formula & symmetry & system & theory & remark & result & lab value \\
\hline
Fe$_2$Zn & P$\bar{3}$m1, #164 & (10$\bar{1}$0) surface & DFT-r2SCAN & - & surface energy 2.09 J/m2 & - \\
alpha-Na$_2$PtO$_3$ & - & - & DFT-r2SCAN & - & density 7.16 g/cm³; energy above competing phases 6 meV/atom; cohesive energy 4.06 eV/atom & - \\
LiSbO$_3$ & Pnna, #52 & (010) surface & DFT-r2SCAN & - & surface energy 1.32 J/m2 & - \\
Sc3Co2Ge3 & Cmcm & - & DFT-r2SCAN & - & net magnetic moment 0.00 μB/atom & - \\
Ca(N$_3$)$_2$ & Fddd, #70 & - & r2SCANh & - & net magnetic moment 0.00 μB/atom & - \\
Ca$_4$TiSn$_3$Si$_4$O$_{20}$ & P$\bar{1}$, #2 & - & DFT-HSE06 & - & density 4.27 g/cm³; energy above competing phases 3 meV/atom & - \\
TiSb$_2$ & I4/mcm, #140 & - & DFT-r2SCAN & - & volume 21.7 Å³/atom & volume 21.51 Å³/atom (293 K, diffraction) \\
NaAgCl$_4$ & P2$_1$/c, #14 & - & r2SCAN+rVV10 & - & density 3.14 g/cm³; energy above competing phases 16 meV/atom; cohesive energy 2.60 eV/atom & - \\
Sr$_4$Ta$_6$O$_{19}$ & I23, #197 & - & r2SCAN+rVV10 & - & computed band gap 2.83 eV & - \\
Ca$_5$(BO$_3$)$_3$F & Cm, #8 & - & r2SCAN+rVV10 & - & density 2.94 g/cm³; energy above competing phases 13 meV/atom; cohesive energy 6.41 eV/atom & - \\
Sc$_3$MgAg$_4$ & Im$\bar{3}$m, #229 & - & DFT-r2SCAN & - & formation energy -0.23 eV/atom & - \\
TlAcO3 & P21/m & - & DFT-HSE06 & - & net magnetic moment 0.00 μB/atom & - \\
SbSiTe₃ & R3̄ & - & r2SCAN+rVV10 & - & formation energy -0.14 eV/atom & - \\
CsGeTaS$_5$ & P$\bar{1}$, #2 & - & DFT-HSE06 & - & computed least direct gap 1.71 eV & - \\
Sc$_4$AsTe$_3$ & Pm$\bar{3}$m, #221 & - & DFT-r2SCAN & - & bulk modulus 74 GPa & - \\
LiSc$_3$Ru$_2$ & P$\bar{3}$m1, #164 & spin-orbit: if heavy & r2SCAN with the coupling to phonons & - & Sommerfeld coefficient γ in r2SCAN, with any correction for spin-orbit coupling 8.30 mJ/(mol K²) & - \\
LiLa2RuO6 & P21/c & (100) surface & DFT-r2SCAN & - & surface energy 1.06 J/m2 & - \\
AgCoF$_6$ & P$\bar{1}$, #2 & - & B3LYP & - & volume 14.8 Å³/atom & - \\
In$_2$Ga$_4$O$_9$ & P$\bar{3}$c1, #165 & - & DFT-HSE06 & - & computed least direct gap 3.82 eV; density 6.82 g/cm³; energy above competing phases 65 meV/atom & - \\
LaNiOs & Imma, #74 & - & DFT-r2SCAN & the magnetic order is undecided & largest atomic moment 0.11 μB; magnetisation 0.02 T; size of the spin polarisation at Fermi level 13 %; lead of parallel spins over the best other order 1 meV per magnetic atom & - \\
LaY3S6 & P21/m & temperature: 300, mass of: Y, mass: 45.0 & Boltzmann equation in r2SCAN+rVV10, with Y's mass set to 45 & - & share of the lattice thermal conductivity that is tunnelling between modes at 300 K by the Boltzmann equation in r2SCAN, with one element's mass changed 7.91 %; share of the heat-carrying phonons' scattering that is by four-phonon collisions at 300 K by the Boltzmann equation in r2SCAN, with one element's mass changed 4.1 %; free path beyond which half of the heat is carried at 300 K by the Boltzmann equation in r2SCAN, with one element's mass changed 25.3 nm; lattice thermal conductivity along a at 300 K by the Boltzmann equation in r2SCAN, with one element's mass changed 2.75 W/(m K); lattice thermal conductivity along b at 300 K by the Boltzmann equation in r2SCAN, with one element's mass changed 5.40 W/(m K); lattice thermal conductivity along c at 300 K by the Boltzmann equation in r2SCAN, with one element's mass changed 3.64 W/(m K) & - \\
LaAuCd & P$\bar{6}$2m, #189 & - & DFT-PBEsol & - & volume 24.3 Å³/atom & volume 24.74 Å³/atom (diffraction) \\
hexagonal NbSi$_2$ & - & - & linear response in PBEsol & - & electron-phonon coupling λ 0.35 & - \\
Sc$_2$Pt$_3$Al$_5$ & Cmc2$_1$, #36 & - & isotropic Eliashberg theory in r2SCAN & - & superconducting temperature by isotropic Eliashberg theory in r2SCAN 0.4 K & - \\